Simulation summary

[HSE06@PBE] MgZnO2 [Pmn2_1, #31], under biaxial strain of -0.5% in the (001) plane: theoretical Eg^dir = 3.531 eV; vs lab value: MgZnO2 (alloy, P63mc): band gap = 4.5 eV (film)